At the PBEsol level, tetragonal WPt3Cu2 (101) (space group P4/mmm) (8.0 Å film) shows a surface formation energy of 2.39 J m⁻². At the SevenNet-0+D3(BJ) (machine-learned potential) level, a neutral missing copper atom in monoclinic LaCuO3 (space group P2_1/c) (40-atom cell, from the pure elements) shows a formation enthalpy of 2.92 eV. According to r2SCAN+SOC, a substitutional palladium impurity at the gold site in tetragonal BaAu2Ga2 (space group I4/mmm) (1 in 10) has a DOS near E_F (about ±0.4 eV) of 0.496 states/eV per atom. At the PBEsol level, monoclinic Sc2MnNiO6 (010) (space group P2_1/c) (10.7 Å film) (remark: not the ground state) shows an electron affinity of 4.92 eV. At the vdW-DF3-opt1 level, NaS (space group I4/mmm) shows a volume of 28.5 Å3/atom. In experiments on NaS (R-3m), the volume is 26.23 Å³/atom (diffraction). At the HSE06 level, a (101) film of Ru2PtAl3 (about 11 Å thick ({310} on the underlying cubic axes), with Si for the outermost Al) shows a work function φ of 4.29 eV. According to r2SCAN+D3(BJ), a neutral tellurium-on-molybdenum antisite (next to 1 S, 3 Se and 2 Te) in monoclinic Mo4S2Se5Te (space group Pm) (24-atom cell) has a mean radial displacement of the defect's first coordination shell (positive outward) of 0.215 Å and a maximum host-atom displacement Δr_max of 0.266 Å. At the HSE06 level, monoclinic InGa2Al3P6 (100) (space group C2) (5.9 Å film) shows a calculated minimum direct band gap of 1.296 eV. According to HSE06, hexagonal La3Rh2In3 (10-10) (space group P-62m) (19.8 Å film) has a work function φ of 2.54 eV. At the r²SCAN level, a substitutional magnesium impurity at the indium site in monoclinic InGa2Sb3 (space group C2) (1 in 6) (remark: doubtful: it includes the strain energy of another functional's geometry) shows a substitution energy of -0.43 eV. According to PBEsol, Ca2Au3InAl2Ga2 (space group I212121) has a volume of 20.4 Å3/atom. At the WC level, cubic Ag3AsO4 (space group P-43n) shows a DOS near E_F (about ±0.4 eV) of 0.320 states/eV per atom. At the r²SCAN level, triclinic AgCu3In (space group P-1) (remark: doubtful: it includes the strain energy of another functional's geometry) shows an enthalpy of formation of 0.04 eV/atom. At the r²SCAN level, A15 V3Pd shows a lattice constant a of 4.786 Å, a ρ_calc of 7.854 g/cm³, an avg. NN distance r_NN of 2.464 Å and a mean separation ⟨d⟩ between palladium and its 12 closest neighbors of 2.675 Å. Measurements on it find a = 4.816 Å (diffraction). According to LAK, AgNiSO4F (space group P-1) has a calculated widest gap in the density of states around E_F of 2.706 eV and a calculated E_LUMO − E_HOMO of 2.706 eV. According to SevenNet-0 (machine-learned potential), a neutral Nb-on-Ta antisite in TaNb7 (space group I4/mmm) (32-atom cell, Ta-rich) has a formation enthalpy of 0.06 eV. According to revTPSS, tetragonal In2Sb4O8BrCl (space group I4/mmm) has an average electron effective mass of 0.25 m_e. According to optB86b-vdW, a neutral Al-on-Fe antisite in NbMnFeAl (space group F-43m) (32-atom cell, from the pure elements) (remark: doubtful: it includes the strain energy of another functional's geometry) has a formation enthalpy of 0.86 eV. According to PET-MAD-S 1.6 (machine-learned potential), cubic BaCuSi (space group P2_13) (remark: without LO-TO splitting) has a highest phonon wavenumber at q = 0 (without LO–TO splitting) of 294 cm-1. According to PBEsol, orthorhombic In2Ga3PAs4 (010) (space group Imm2) (10.2 Å film) has an electron affinity of 4.43 eV. According to r²SCAN, hexagonal Zr3O (space group P6_322) has a volume of 18.0 Å3/atom. Experiment gives Zr3O (R-3c) a volume of 17.83 Å³/atom (diffraction). According to PBEsol, a substitutional tungsten impurity at the zinc site in LN-type ZnTiO3 (1 in 8) has a net spin magnetization integrated over the cell of 1.996 μ_B. At the r²SCAN level, monoclinic Cu2Ni5 (space group C2/m) (remark: doubtful: two programs disagree under PBEsol) shows a DOS near E_F (about ±0.4 eV) of 1.022 states/eV per atom. According to HSE06, a neutral missing nitrogen atom in tetragonal Ca2InBiN (space group P4/mmm) (30-atom cell) has a DOS near E_F (about ±0.4 eV) of 0.142 states/eV per atom. According to LDA, a neutral manganese-on-calcium antisite in a sheet of Ca2MnBr6 (27-atom cell) has a calculated widest gap in the density of states around E_F of 2.164 eV and a calculated E_LUMO − E_HOMO of 2.164 eV. According to N12, a substitutional aluminum impurity at the germanium site in hexagonal Hf5Ge3 (space group P6_3/mcm) (1 in 12) (remark: doubtful: it includes the strain energy of another functional's geometry) has a substitution energy of 1.35 eV. At the SevenNet-l3i5 (machine-learned potential) level, a substitutional hafnium impurity at the tantalum site in monoclinic TaZn2Al5 (space group C2/m) (1 in 4) shows a substitution energy of -0.37 eV. At the PBEsol level, cubic MnIrCoAl (110) (space group F-43m) (6.2 Å film) shows a net magnetic moment μ of 0.99 μB/atom. According to PBEsol, orthorhombic TaPt2Si3 (space group Pmc2_1) has a min. optical phonon freq. at Γ (imag. as negative) of 57.97 cm-1. At the HSE06 level, the (010) surface of Fe2Pd7 (space group Fmmm) (11.3 Å film) shows a net magnetic moment μ of 1.06 μB/atom. According to PET-MAD-S 1.6 (machine-learned potential), orthorhombic TiNb2Mo3 (space group Cmm2) has a compression modulus of 148 GPa. According to LDA, In substituting for Zn in Mg2IrZn2 (space group C2/c) (1 in 12) has a DOS near E_F (about ±0.4 eV) of 0.344 states/eV per atom.